DFT results

At the LAK level, B2 cesium chloride (biaxial ε<sub>∥</sub> = +1.5%, (001) plane) shows a total energy per atom referenced to zero strain of 1.993 meV/atom and a ⟨σ<sub>∥</sub>⟩ (tension positive) of 0.670 GPa.

According to r2SCAN+D3(BJ), GaAuSeTe (No. 160) has a mean atomic volume of 25 Å³/atom.

At the GLLB-SC level, beta-tridymite silicon dioxide (biaxial ε<sub>∥</sub> = +2.4%, (0001) plane) shows a theoretical electronic band gap of 9.5 eV. Experimentally, unstrained SiO2 (amorphous) has a band gap of 8.8 eV (photoconductivity threshold taken as the gap).

According to HSE06, a sheet of MnFeP2Se6 (on the lattice of MnFeP2S6) has a magnetic moment per atom of 0.5 μB per atom.

At the LAK level, RuS<sub>2</sub> (ruthenium disulphide) (No. 58) shows a theoretical electronic band gap of 1.0 eV. In experiments on RuS2 (laurite, Pa-3), the band gap is 1.4 eV (approximate value).

At the AM05 level, PdCo<sub>5</sub> (No. 38) (biaxial ε<sub>∥</sub> = +1.5%, (001) plane) shows a theoretical electronic band gap of 0.0 eV.

At the PBEsol level, Al<sub>4</sub>ZnMgSe<sub>8</sub> (No. 216) shows an a of 10.65 Å, a crystal density of 4.565 g/cc and a ⟨d<sub>NN</sub>⟩ of 2.507 Å.

According to PBE, PbSi3C3Sn (Cm) has a mean atomic volume of 16 Å³/atom.

According to optB86b-vdW, 1T-niobium ditelluride (No. 164) (biaxial ε<sub>∥</sub> = +3%, (0001) plane) (remark: without LO-TO splitting) has a top zone-centre optical mode of 240 cm⁻¹. In the lab, unstrained NbTe2 (monoclinic distorted 1T, C2/m) shows a highest zone-centre phonon of 254.1 cm⁻¹ (Raman spectroscopy).

According to PBEsol, D022 TiAl3 (I4/mmm) has a crystal density of 3.427 g/cc, a ⟨d<sub>NN</sub>⟩ of 2.702 Å, an a of 3.821 Å, a cell length c of 8.552 Å and a mean distance between the titanium site and the 12 closest atoms of 2.812 Å. In the lab, TiAl3 (I4/mmm) shows a density of 3.35 g/cm³ and a = 3.848, c = 8.596 Å.

At the SCAN level, K2TaNbO6 (P4/mmm) (remark: doubtful: it includes the strain energy of another functional's geometry) shows a formation energy per atom of -2.8 eV/atom.

At the HSE06 level, TaScSn<sub>2</sub>O<sub>6</sub> (No. 225) (P = 5 GPa) shows a theoretical electronic band gap of 2.7 eV.

According to r2SCAN, NbTiHfN<sub>3</sub> (No. 164) (ε_[0001] = -3%, uniaxial) has a mean transverse normal strain of 1.004 %.

According to PBE+D3(BJ), CuSr<sub>2</sub>O<sub>2</sub>I<sub>2</sub> (No. 139) (ε_[110] = -0.8%, uniaxial) has an a of 4.021 Å, a cell length c of 19.63 Å, a crystal density of 5.490 g/cc, a ⟨d<sub>NN</sub>⟩ of 2.555 Å, a smallest first-neighbour distance of iodine of 3.316 Å and a maximum first-shell bond length around iodine of 3.395 Å. In experiments on unstrained CuSr2O2I2 (K2NiF4 type, I4/mmm), a = 4.03 Å.

At the PBEsol level, B1 zinc(II) oxide (biaxial ε<sub>∥</sub> = -0.8%, (001) plane) (remark: doubtful) shows a direction-averaged hole mass m<sub>h</sub> (harmonic mean) of 0.747 m_e. In the lab, unstrained ZnO (wurtzite, P63mc) shows a hole mass of 0.59 m_e.

According to SevenNet-0 (machine-learned potential), β-PdBi (ε = +1.5% along [100], all other strain components zero) has a total energy per atom referenced to zero strain of 1.707 meV/atom and an axial stress under uniaxial loading (tensile positive) of 1.608 GPa.

At the PBE level, In<sub>2</sub>AlY<sub>3</sub>N<sub>6</sub> (No. 157) shows a direction-averaged hole mass m<sub>h</sub> (harmonic mean) of 2.109 m_e.

According to rigid-ion Morse (force field), SnZrBa<sub>2</sub>O<sub>6</sub> (No. 123) has a lowest ω<sub>opt</sub>(Γ) (< 0 if imaginary) of 97.11 cm⁻¹.

At the r2SCAN+rVV10 level, SnGe3 (P-6m2) shows a mean atomic volume of 26 Å³/atom.

According to RPBE, HfSi<sub>5</sub>N<sub>8</sub> (No. 82) (remark: doubtful) has a direction-averaged hole mass m<sub>h</sub> (harmonic mean) of 2.181 m_e.

According to LDA, Cr (chromium metal) (No. 229) has a mean atomic volume of 11 Å³/atom. As measured, it has a volume of 11.99 Å³/atom (diffraction).

According to r2SCAN, tiemannite (mercuric selenide) (+4.5% (001) biaxial strain, out-of-plane dimension fixed) has a total energy per atom referenced to zero strain of 34.63 meV/atom and a ⟨σ<sub>∥</sub>⟩ (tension positive) of 3.790 GPa.

According to PBE, BaSrHfTiO6 (Pmmm) (+1.5% uniaxial strain along [001]) has an a of 4.097 Å, a unit-cell edge length b of 5.741 Å, a cell length c of 5.853 Å, a crystal density of 6.602 g/cc, a ⟨d<sub>NN</sub>⟩ of 2.185 Å and a smallest first-neighbour distance of titanium of 1.993 Å.

At the PBE+U level, V<sub>3</sub>ErLiO<sub>8</sub> (No. 156) shows an a of 5.882 Å and a cell length c of 4.942 Å.